DFT results

* AlFH2 (No. 123): SevenNet-0 (machine-learned potential) ΔHf -1.04 eV per atom
* Mo2SSeTe2 (No. 156): rev-vdW-DF2 (remark: doubtful: the gap is so narrow that the bands may be crossed or inverted) computed electronic band gap 0.09 eV
* GeN8Si2Sn3 (No. 6), -1.5% uniaxial strain along [010]: HSE06@PBE computed smallest direct gap 2.285 eV
* B6La (No. 221): DFT (PBE) volume per atom 10.3 A^3/atom; vs expt.: volume 10.26 Å³/atom (diffraction)
* C2Ge3Si4Zr (No. 160): SevenNet-0 (machine-learned potential) (remark: doubtful: it includes the strain energy of another functional's geometry) ΔHf 0.19 eV per atom
* O4SiTi (No. 65), +4.5% uniaxial strain along [001], other dimensions held: revPBE computed electronic band gap 1.06 eV
* ordered NiSi0.25Ge0.75 (No. 6), +3% biaxial strain in the (100) plane, other dimensions held: DFT (PBE) DOS within ~0.2 eV of EF 0.325 states/eV per atom, average in-plane stress (tensile positive) 7.259 GPa
* Ge2NiPd (No. 26): DFT (PBEsol) maximum first-shell Ge–neighbour separation r_max 2.870 Å
* C2SiTi (No. 160), -1.5% biaxial strain in the (0001) plane: PET-OMat-S+D3(BJ) (machine-learned potential) (remark: without LO-TO splitting) top zone-centre optical mode 770 cm-1
* GeO2 (No. 56): DFT (PBEsol) computed smallest direct gap 2.979 eV; vs expt.: GeO2 (rutile, P42/mnm): optical gap 5.35 eV (direct-allowed transition)
* Mn3Sn (No. 194), spins alternating (0001) planes: DFT (PBEsol) magnetization M 0.00 Bohr magnetons per atom
* AlN3Sc2 (No. 164): SevenNet-0 (machine-learned potential) ΔHf -1.66 eV per atom